{"formula": "LiBa4Lu3H6O6", "sg": "Im-3m", "xc": "an estimate of Ce³⁺'s light (r²SCAN+U ΔSCF and a learned potential's force constants)", "estimated Stokes shift of Ce³⁺ [eV]": 0.47, "estimated width of each of Ce³⁺'s two emission bands at 300 K [meV]": 315}